Computed values

Sc3B5N8 (space group P3m1), on the lattice of Al3B5N8
functional: r²SCAN+SOC
DOS near EF (about ±0.4 eV): 0.261 states/eV per atom

Fe2OSeI2 (space group P4mm)
functional: PBE
ΔEf: -0.38 eV atom⁻¹

WHfO4 (space group Cmmm), -2.4% biaxial strain in the (001) plane
functional: MACE-MPA-0 (machine-learned potential)
remark: doubtful: it relaxed to a cell whose proportions differ from the given one's by over 8%
average volume per atom: 12.3 Å3/atom

InBAsSb (space group Pmm2), -1% biaxial strain in the (001) plane
functional: PET-MAD-S 1.6 (machine-learned potential)
remark: doubtful: it relaxed to a cell whose proportions differ from the given one's by over 8%
average volume per atom: 22.3 Å3/atom

CaC2-type SrC2
functional: PBEsol
remark: without LO-TO splitting
top zone-centre optical mode: 1875 cm^-1
experimental value: highest zone-centre phonon = 1850 cm⁻¹ (powder)

LiAg3Cl4 (space group P-43m), -1% biaxial strain in the (001) plane
functional: GFN1-xTB (tight binding)
strain energy: 0.254 meV atom⁻¹
mean in-plane normal stress in the tension-positive convention: -0.163 GPa

t-ZrO2, +2% uniaxial strain along [100]
functional: PET-OMAD-S (machine-learned potential)
strain energy: 3.220 meV atom⁻¹
uniaxial stress σ (positive in tension): 4.698 GPa

InAlO3 (space group Pm-3m), at 2 GPa
functional: revPBE
DOS near EF (about ±0.2 eV): 0.266 states/eV per atom

Cu (space group Fm-3m)
functional: PBEsol
remark: doubtful
shear modulus (VRH average): 61.21 GPa
VRH-averaged elastic modulus E: 164.1 GPa
c11: 213.1 GPa
c12: 150.4 GPa
c44: 95.61 GPa
Poisson's ratio (Hill): 0.340
experimental value: shear modulus = 48.3 GPa (293 K, isotropic aggregate), Young's modulus = 117 GPa (hard temper), C11 = 168.4 GPa (single crystal, 300 K), C12 = 123 GPa (fcc, single crystal, 298 K), C44 = 75.4 GPa (fcc), Poisson's ratio = 0.36 (298 K)

Ti3V2C2N3 (space group R3m), +3.6% shear strain between [0001] and [1-100]
functional: LDA
DOS near EF (about ±0.2 eV): 0.440 states/eV per atom
strain energy: 8.931 meV atom⁻¹
σ_shear: 8.923 GPa

rhombohedral Sb, +3.6% biaxial strain in the (0001) plane
functional: PET-OMat-S (machine-learned potential)
remark: without LO-TO splitting
top zone-centre optical mode: 144 cm^-1
experimental value: unstrained Sb (R-3m): highest zone-centre phonon = 155.8 cm⁻¹ (single crystal, 7 K, femtosecond pump-probe reflectivity)

HfZrS4 (space group P-4m2)
functional: PBEsol
average volume per atom: 19.8 Å3/atom

Pb4Sn3Se7 (space group R-3m), +2% biaxial strain in the (0001) plane, other dimensions held
functional: LDA
nearest-neighbor distance averaged over all atoms: 3.017 angstrom
shortest bond length from Se to its first coordination sphere: 2.995 angstrom
distance from Se to its farthest first-shell neighbor: 3.058 angstrom

ZnFeO2 (space group P4/mmm)
functional: AM05
DOS near EF (about ±0.2 eV): 0.467 states/eV per atom
Fermi velocity averaged over the Fermi surface: 3.913 10⁵ m/s
spin polarization P close to the Fermi level: -55.94 %
largest local magnetic moment (spin contribution): 2.561 Bohr magnetons

CrSBr, ultrathin sheet, -1.2% uniaxial strain in its plane, at right angles to a shortest lattice vector
functional: MS2
largest local magnetic moment (spin contribution): 2.749 Bohr magnetons

MgAl2O4 (space group I4/mmm)
functional: PBEsol
DOS near EF (about ±0.2 eV): 0.073 states/eV per atom